First-principles data

Q: What does r2SCAN+rVV10 give for TcMoBr₇ in P1̄?
A: The maximum atomic magnetic moment μ_max is 2.08 μ_B, the μ_0M_s is 0.00 T and the energy gain of the FM state over the most stable alternative spin configuration is -25 meV per magnetic atom.

Task: estimate the HSEsol result for ZnRb₂Sb₂Te₅ in Pnma.
Answer: magnetic moment per atom 0.00 Bohr magnetons per atom

Task: estimate the HSE06 result for Al6WO12 in P-1.
Answer: computed VBM–CBM gap 3.58 eV

Q: What does r2SCAN+rVV10 give for AlMoO₇P in P2₁?
A: The mass density is 3.19 g/cc, the energy above the convex hull of competing phases is 53 meV/atom and the E_coh per atom is 5.84 eV atom⁻¹.

Task: estimate the r2SCAN+rVV10 result for Ru₂TiP₃ in Pmn2₁ (without spin polarization).
Answer: mass density 6.67 g/cc, E_coh per atom 5.65 eV atom⁻¹ and DOS at the Fermi level 0.663 per eV per atom

Q: What does r²SCAN give for Co₃ZrGe₃ in Cmcm?
A: The mass density is 8.32 g/cc, the energy above the convex hull of competing phases is 96 meV/atom, the E_coh per atom is 4.77 eV atom⁻¹ and the DOS at the Fermi level is 0.52 per eV per atom.

Q: What does r²SCAN give for ScCa₂SbO₆(113̄) in P2₁/c?
A: The surface energy per unit area is 1.49 J m-2.

Q: What does r²SCAN give for CaZnSnN2 in R3m?
A: The volume per atom is 15.0 Å³/atom.

Q: What does G₀W₀@r2SCAN (with r2SCAN's spin-orbit coupling added) give for SnMgTl₂Te₄ in C2/c?
A: The computed smallest direct gap from G0W0 with spin-orbit coupling is 0.85 eV and the computed difference between the direct and fundamental band gaps (G0W0+SOC) is 0.00 eV.

Task: estimate the r2SCAN+rVV10 result for Ca₂Si in Fm3̄m.
Answer: volume per atom 30.3 Å³/atom

Q: What does PBEsol give for L10 CuNi in P4/mmm?
A: The bulk elastic modulus is 201 GPa.

Q: What does HSE06 give for Ca2Os2O7 in Imm2?
A: The computed VBM–CBM gap is 1.58 eV.
In the lab, Ca2Os2O7 (weberite, orthorhombic, Imma) shows a band gap of 0.24 eV (20 K, optical reflectance).

Task: estimate the r2SCAN+rVV10 result for Ni4AgZn4Al in P4/m.
Answer: ΔE_f -0.28 eV atom⁻¹

Task: estimate the r²SCAN result for triclinic NbRbO₃.
Answer: rigidity modulus 22 GPa and Young's modulus E 56 GPa

Task: estimate the r²SCAN result for AgMoBaP₃ in P4/mmm.
Answer: mass density 5.72 g/cc, energy above the convex hull of competing phases 220 meV/atom, E_coh per atom 3.97 eV atom⁻¹ and DOS at the Fermi level 0.45 per eV per atom

Q: What does PBEsol+DMFT at 600 K, paramagnetic give for Tc₃TiO₁₂ in R3m (double counting: following, bands: pbesol, kelvin: 600)?
A: The paramagnetic DMFT band gap is 0.0 eV, the DMFT quasiparticle mass enhancement m*/m_b is 1.09, the Sommerfeld coefficient γ per formula unit from DMFT is 12.5 mJ/(mol K²), the maximum persistent local moment μ_loc (one Cartesian component, paramagnetic DMFT) is 0.09 μ_B and the largest equal-time local moment ⟨m_z²⟩^(1/2) from dynamical mean-field theory (DMFT) is 1.66 μ_B.